DFT results

ordered In₀.₄Ga₀.₆N in Imm2, neutral vacancy on the Ga sublattice (V_Ga) (site 2 of 2), 30-atom host supercell by DFT-LDA (remark: doubtful: the moment doesn't fit the electron count, so bands are partly filled on this k-mesh) -> calculated widest gap near the Fermi level 0.215 eV, calculated gap between filled and empty levels 0.000 eV; vs experiment: In0.4Ga0.6N (alloy, P63mc): band gap = 2.05 eV (film, optical transmission)
BaSr₂FeSn₂O₉ in P3̄m1 by r²SCAN -> density of states within about 0.4 eV of the Fermi level 0.091 states/eV per atom, spin polarisation near the Fermi level 98.04 %, largest spin moment on one atom 3.436 μB
ordered Sn₀.₀₆₂₅Si₀.₉₃₇₅ in P3m1, neutral vacancy on the Si sublattice (V_Si) (site 11 of 15), 64-atom host supercell by HSE -> density of states within about 0.4 eV of the Fermi level 0.071 states/eV per atom
inverse trirutile WV₂O₆, substitutional Mn on the vanadium site (Mn_V), 1 of 8 replaced by GGA-PBEsol -> substitution energy 1.8 eV
Ba₂Pd₄ZnAs₃ in P4̄m2 by OFR2 -> density of states within about 0.4 eV of the Fermi level 0.497 states/eV per atom
Pb₂TiNbO₆ in Fm3̄m, substitutional In on the Pb site (In_Pb), 1 of 8 replaced by r²SCAN+SOC -> substitution energy -0.4 eV
RhCoP in P4/nmm, (100) surface, 3.5 Å film by GGA-PBEsol -> work function 4.8 eV
Zn₄SSe₂Te in Amm2, substitutional Hg on the Zn site (Hg_Zn) (next to 2 Se and 2 Te), 1 of 16 replaced by GGA-PBEsol -> substitution energy 1.2 eV
Mg₂Pd₄AuBi in R3̄m, (112̄0) facet, 9.1-Å-thick slab by AM05 (remark: doubtful: it includes the strain energy of another functional's geometry) -> surface energy 1.0 J/m2
Mg₆ZnIn₂ in P6̄2m, substitutional Cu on the Mg site (Cu_Mg) (12-fold site), 1 of 18 replaced by GGA-PBEsol -> substitution energy 0.5 eV
Y₄Ir₇Ge₆ in Im3̄m, substitutional Sn on the Ge site (Sn_Ge), with 16.7% tin by DFT-LDA -> density of states within about 0.4 eV of the Fermi level 0.371 states/eV per atom
Ti₃Ge in Pm3̄n, substitutional Sb on the Ge site (Sb_Ge), 1 of 8 replaced by r²SCAN -> substitution energy 0.1 eV
Fe₃SnC in Pm3̄m, substitutional Sb on the Sn site (Sb_Sn), 1 of 8 replaced by r²SCAN (remark: doubtful: the cells may be in different spin or electronic states, so their differences needn't come from the stated change) -> mean distance from the doped site to its 12 nearest neighbours 2.660 Å
ordered WS₀.₅Se₁.₅ in Imm2, neutral vacancy on the Se sublattice (V_Se) (site 3 of 3), pure-element reservoirs, 24-atom supercell by MACE-MPA-0 (machine-learned potential) (remark: doubtful: it includes the strain energy of another functional's geometry) -> defect formation energy 2.3 eV
1T-palladium diselenide, (112̄0) facet, 5.6-Å-thick slab by HISS -> calculated band gap 0.0 eV; vs experiment: bulk PdSe2 (Pbca): band gap = 0.4 eV (thermal gap)
rhombohedral gallium trifluoride, neutral vacancy on the F sublattice (V_F), 32-atom host supercell by GGA-PBEsol -> net spin moment of the cell 0.926 μB, largest spin moment on one atom 0.052 μB